DFT-HSE06 run on Cu3In3SiSe8 in P-4 finished: V/N = 25.1 A^3/atom
DFT-r2SCAN run on InLa2O2 in I4/mmm finished: V/N = 23.8 A^3/atom
HSEsol run on Ga2SnTe in I-42d finished: V/N = 29.1 A^3/atom
DFT-r2SCAN run on ilmenite-type MgMnO3 finished: V/N = 9.6 A^3/atom
DFT-HSE06 run on O6Sc3Y in Ia-3 finished: V/N = 12.6 A^3/atom
r²SCAN+rVV10 run on InKTe2 in I-42d finished: V/N = 38.9 A^3/atom [observed: InKTe2 (I4/mcm): volume 33.53 Å³/atom (diffraction)]
r²SCAN+rVV10 run on raspite-type PWO finished: V/N = 14.8 A^3/atom [observed: volume 14.89 Å³/atom (diffraction)]
r²SCAN+rVV10 run on Mg3SeTe2 in Cmc21 finished: V/N = 30.7 A^3/atom